Simulation summary

When tetragonal Zr2Fe intermetallic in I4/mcm, #140 is calculated with r2SCAN meta-GGA, the volume is 18.6 Å³ per atom. In experiments on it, the volume is 19.01 Å³/atom (diffraction).

We ran GGA-PBEsol on orthorhombic MoAg intermetallic in Cmmm, #65 (-1.6% biaxial strain in the (001) plane) and found that its density of states within about 0.2 eV of the Fermi level is 0.626 states/eV per atom, its mean Fermi velocity is 6.025 10⁵ m/s, its energy relative to the unstrained cell is 11.33 meV/atom and its mean in-plane stress, positive in tension is -7.346 GPa.

We ran rev-vdW-DF2 on orthorhombic Cu2SeBr2 in Pmmm, #47 and found that its lattice constant b is 3.759 Å, its lattice constant c is 9.376 Å, its density is 4.655 g/cm³ and its mean distance to the nearest neighbour is 2.370 Å.

When orthorhombic Ag6GaBi intermetallic in Pmm2, #25 (-0.75% biaxial strain in the (001) plane) is calculated with GGA-PBE, the volume is 19.7 Å³ per atom.

We ran rigid-ion Morse (force field) on orthorhombic Ba3ZrSn2O9 (barium zirconium tin oxide) in Cmmm, #65 (-2.25% biaxial strain in the (001) plane, other dimensions held) and found that its energy relative to the unstrained cell is 19.28 meV/atom and its mean in-plane stress, positive in tension is -10.25 GPa.

When hexagonal Fe4C2AsCl in P-6m2, #187 is calculated with GGA-PBEsol, the formation energy is 0.05 eV per atom.

When tetragonal CaNi2P2 (calcium nickel phosphide) in I4/mmm, #139 (+1.2% uniaxial strain along [001]) is calculated with GGA-PBE, the volume is 14.4 Å³ per atom.

We ran GGA-PBE on rhombohedral Ti2VTa2C5 (titanium vanadium tantalum carbide) in R-3m, #166 (-1.5% biaxial strain in the (0001) plane) and found that its strain normal to the (0001) plane is 0.951 %.